First-principles data

1. Zr4Co7Ge6 [Im-3m], +1% uniaxial strain along [001]: GGA-PBE ρ_calc 8.201 g/cm^3, average nearest-neighbor distance ⟨d_NN⟩ 2.517 Å, minimum first-shell coordination distance d_min of Zr 2.778 Å, maximum first-shell Zr–neighbour separation r_max 2.847 Å, ⟨ε_⊥⟩ -0.273 %
2. In2GaAlAs4 [Pmm2], -2.4% biaxial strain in the (100) plane: HSE computed band gap 1.1 eV
3. cubic KTaO3: GW (G0W0@LDA) computed band gap 3.6 eV; vs experiment: band gap 3.5 eV (powder, diffuse reflectance)
4. Ag4CuNiGe2 [Pmm2]: MACE-MPA-0 (machine-learned potential) (remark: without LO-TO splitting) highest optical phonon frequency at Γ 177 1/cm
5. InTe [P63/mmc]: revPBE+D3(BJ) G_H 14.90 GPa, aggregate Young's modulus Y (VRH) 37.75 GPa, elastic modulus C11 53.71 GPa, elastic modulus C12 17.98 GPa, elastic modulus C13 12.99 GPa
6. Pd4Au3Ag2In3 [P-3m1], at 3 GPa: SCAN computed band gap 0.0 eV
7. SrSbO3 [Pm-3m]: DFT-LDA mean atomic volume 14 Å3/atom
8. NbCoPb [F-43m], +4.5% biaxial strain in the (110) plane: GW (G0W0@PBE) computed direct gap E_g,dir 1.272 eV
9. AsNbO4 [Pna21], +2.4% uniaxial strain along [001]: revPBE computed band gap 2.6 eV
10. Sn2Ge3SiN8 [C2/m], -0.8% uniaxial strain along [100]: GGA-PBEsol mean atomic volume 11 Å3/atom
11. ZnSeO3 [Pbca], +2.25% uniaxial strain along [100], other dimensions held: GGA-PBEsol average nearest-neighbor distance ⟨d_NN⟩ 1.779 Å, minimum first-shell coordination distance d_min of Se 1.715 Å, maximum first-shell Se–neighbour separation r_max 1.754 Å
12. ScGa2Al2N5 [R3m], at 10 GPa: GGA-PBE (remark: doubtful) effective mass of electrons 1.50 m_0
13. NaNiS2 [C2/c]: GGA-PBEsol DOS within ~0.2 eV of E_F 0.608 states/eV per atom
14. NiO2 [R-3m], +2.4% biaxial strain in the (0001) plane: DFT-LDA E_strained − E_unstrained 14.95 meV/atom, average in-plane stress (tensile positive) 9.595 GPa
15. Mn2HfTiO6 [R3], +1% biaxial strain in the (0001) plane: GGA-PBEsol net magnetization 0.0 μB per atom
16. Sc4GeO8 [C2/m]: rSCAN (remark: doubtful: it includes the strain energy of another functional's geometry) E_f -3.3 eV atom⁻¹